Computed values

Y4CGa2 [I4/mmm] was studied in r²SCAN, where its volume equals 24.1 Å³/atom.

C18H10S2 [P21/c] was studied in vdW-DF3-opt2, where its volume equals 10.0 Å³/atom. When C18H10S2 (P21/c) is measured, the volume is 10.55 Å³/atom (120 K, diffraction).

Within r²SCAN, CsHI2 [I4/mcm] (-0.5% uniaxial strain along [100]) is found to have a volume of 42.9 Å³/atom.

Within r²SCAN, BAlN2 [Pca21] (+1.5% biaxial strain in the (001) plane) is found to have a volume of 8.0 Å³/atom.

Within GFN1-xTB (tight binding), B5PAs3Sb [R3m] (+1% biaxial strain in the (10-10) plane) is found to have a volume of 13.7 Å³/atom.

Within r²SCAN, W5Nb2Ta [Fmmm] is found to have a volume of 16.6 Å³/atom.

Within SOGGA, InGa6As6Sb [R3m] (at 6 GPa) is found to have a volume of 22.2 Å³/atom.

Sn4CuAuPd2 [P-3m1] was studied in SG4, where its volume equals 19.9 Å³/atom.

Within MS1, AlRuZr4C2 [P-6m2] is found to have a volume of 16.5 Å³/atom.

Within GGA-PBEsol, NiPtCo4Fe4 [Amm2] (-3% uniaxial strain along [001]) is found to have a volume of 11.2 Å³/atom.

Within r2SCAN+D3(BJ), C18H8N4O2 [P21/c] (at 1 GPa) is found to have a volume of 9.1 Å³/atom. In the lab, C18H8N4O2 (P21/c) at ambient pressure shows a volume of 10.16 Å³/atom (296 K, diffraction).

ReVSe4 [Cm] (at 2 GPa) was studied in HSE06+D3(BJ), where its volume equals 18.1 Å³/atom.

Within PBEsol+D3(BJ), CdCu2SiTe4 [C2] is found to have a volume of 26.3 Å³/atom.

Zn3HgSTe3 [R3m] was studied in Stillinger-Weber (force field), where its volume equals 27.1 Å³/atom.

InB3N4 [Imm2] was studied in rev-vdW-DF2, where its volume equals 11.4 Å³/atom.

ZnMg7 [P-6m2] (-0.5% uniaxial strain along [1-100]) was studied in GGA-PBEsol, where its volume equals 21.0 Å³/atom.